Task: estimate the DFT-LDA result for In4PSb3 (Pmm2, #25) (remark: without LO-TO splitting).
Answer: highest zone-center phonon 300 cm⁻¹

Q: What does DFT (PBEsol) give for InN (indium nitride) (-0.75% biaxial strain in the (0001) plane) (remark: without LO-TO splitting)?
A: The highest zone-center phonon is 570 cm⁻¹.
In the lab, InN (F-43m) shows a highest zone-centre phonon of 457 cm⁻¹ (film, Raman scattering).

Q: What does DFT-LDA give for CuPt-ordered InGaSb2 (R3m, #160) (remark: without LO-TO splitting)?
A: The highest zone-center phonon is 217 cm⁻¹.

Task: estimate the MACE-MPA-0 (machine-learned potential) result for In2MgPb (P63/mmc) (remark: without LO-TO splitting).
Answer: highest zone-center phonon 183 cm⁻¹

Task: estimate the DFT-LDA result for HfSiO4 (I-4m2) (+1.5% biaxial strain in the (001) plane) (remark: without LO-TO splitting).
Answer: highest zone-center phonon 791 cm⁻¹
Experiment gives unstrained HfSiO4 (I41/amd) a highest zone-centre phonon of 1018 cm⁻¹ (Raman spectroscopy).

Task: estimate the PET-OMat-S (machine-learned potential) result for B2 NiTi (Pm-3m, #221) (remark: without LO-TO splitting).
Answer: highest zone-center phonon 203 cm⁻¹

Task: estimate the DFT (PBEsol) result for AuReO4 (I41/a, #88) (remark: without LO-TO splitting).
Answer: highest zone-center phonon 878 cm⁻¹

Task: estimate the MACE-MPA-0 (machine-learned potential) result for InGaAl2S6 (R3, #146) (remark: without LO-TO splitting).
Answer: highest zone-center phonon 345 cm⁻¹

Q: What does DFT (PBEsol) give for Sr2ZnN2 (I4/mmm, #139) (+1% biaxial strain in the (100) plane) (remark: without LO-TO splitting)?
A: The highest zone-center phonon is 646 cm⁻¹.

Task: estimate the MACE-MPA-0 (machine-learned potential) result for Hg2SeTe (P-4m2, #115) (on the lattice of Cd2SeTe) (remark: without LO-TO splitting).
Answer: highest zone-center phonon 131 cm⁻¹

Q: What does DFT (PBEsol) give for a 2D sheet of PtTe2 (platinum ditelluride) (+1% biaxial strain in its plane) (remark: without LO-TO splitting)?
A: The highest zone-center phonon is 180 cm⁻¹.

Q: What does PET-OMat-S (machine-learned potential) give for CdZnO2 (Pmc21, #26) (+0.75% biaxial strain in the (010) plane) (remark: without LO-TO splitting)?
A: The highest zone-center phonon is 495 cm⁻¹.

Task: estimate the DFT (PBEsol) result for HfTeF2 (P4/mmm) (-2% biaxial strain in the (001) plane) (remark: without LO-TO splitting).
Answer: highest zone-center phonon 539 cm⁻¹

Q: What does PET-OMat-S (machine-learned potential) give for LiAuCuAl (F-43m) (remark: without LO-TO splitting)?
A: The highest zone-center phonon is 416 cm⁻¹.

Task: estimate the PET-OMat-S (machine-learned potential) result for LiTaN2 (R-3m) (remark: without LO-TO splitting).
Answer: highest zone-center phonon 740 cm⁻¹

Q: What does PET-MAD-S 1.6 (machine-learned potential) give for theta-TaN (P-6m2) (remark: without LO-TO splitting)?
A: The highest zone-center phonon is 502 cm⁻¹.

Q: What does DFT (PBEsol) give for Au2AgSn3 (R-3c) (remark: without LO-TO splitting)?
A: The highest zone-center phonon is 182 cm⁻¹.

Task: estimate the SevenNet-l3i5 (machine-learned potential) result for HfZrTi2N4 (Pmmm, #47) (remark: without LO-TO splitting).
Answer: highest zone-center phonon 573 cm⁻¹

Task: estimate the MACE-MPA-0 (machine-learned potential) result for ZnTe (zinc telluride) (P6422, #181) (+2.25% biaxial strain in the (0001) plane) (remark: without LO-TO splitting).
Answer: highest zone-center phonon 175 cm⁻¹
Experimentally, unstrained ZnTe (F-43m) has a highest zone-centre phonon of 176.8 cm⁻¹ (inelastic neutron scattering at room temperature).

Task: estimate the DFT (PBEsol) result for KLaNBr (R3m) (+0.8% biaxial strain in the (11-20) plane) (remark: without LO-TO splitting).
Answer: highest zone-center phonon 369 cm⁻¹

Task: estimate the PET-OMat-S (machine-learned potential) result for LiRhAl2 (Fm-3m) (+2% biaxial strain in the (001) plane) (remark: without LO-TO splitting).
Answer: highest zone-center phonon 436 cm⁻¹

Q: What does DFT (PBE) give for Li2SrTa2O7 (I4/mmm) (+1.2% biaxial strain in the (001) plane) (remark: without LO-TO splitting)?
A: The highest zone-center phonon is 765 cm⁻¹.

Q: What does CHGNet 0.3.0 (machine-learned potential) give for InGaZnO4 (IGZO) (R3m, #160) (remark: without LO-TO splitting)?
A: The highest zone-center phonon is 569 cm⁻¹.

Task: estimate the vdW-DF-cx result for LuIn3 (Pm-3m, #221) (remark: without LO-TO splitting).
Answer: highest zone-center phonon 143 cm⁻¹

Q: What does PET-MAD-S 1.6 (machine-learned potential) give for Pb4C3Ge (Amm2, #38) (remark: without LO-TO splitting)?
A: The highest zone-center phonon is 462 cm⁻¹.

Q: What does DFT (PBE) give for SnGe (F-43m) (remark: without LO-TO splitting)?
A: The highest zone-center phonon is 217 cm⁻¹.

Task: estimate the EAM (force field) result for Fe2PtPd (I4/mmm) (remark: without LO-TO splitting).
Answer: highest zone-center phonon 247 cm⁻¹

Q: What does SevenNet-0 (machine-learned potential) give for CuSbS2 (copper antimony disulfide) (R-3m, #166) (remark: without LO-TO splitting)?
A: The highest zone-center phonon is 249 cm⁻¹.
Experiment gives CuSbS2 (chalcostibite, Pnma) a highest zone-centre phonon of 335 cm⁻¹ (film, Raman).

Q: What does DFT (PBE) give for vacancy-ordered double perovskite Rb2TeCl6 (Fm-3m) (remark: without LO-TO splitting)?
A: The highest zone-center phonon is 277 cm⁻¹.
Experimentally, Rb2TeCl6 (Fm-3m) has a highest zone-centre phonon of 300 cm⁻¹ (powder, Raman).

Task: estimate the PET-OMAD-S (machine-learned potential) result for Hf5Nb (Pmm2, #25) (remark: without LO-TO splitting).
Answer: highest zone-center phonon 145 cm⁻¹

Q: What does PET-MAD-S 1.6+D3(BJ) (machine-learned potential) give for Zn2STe (P3m1, #156) (remark: without LO-TO splitting)?
A: The highest zone-center phonon is 299 cm⁻¹.

Task: estimate the DFT (PBE) result for B2 AuZn (Pm-3m, #221) (remark: without LO-TO splitting).
Answer: highest zone-center phonon 131 cm⁻¹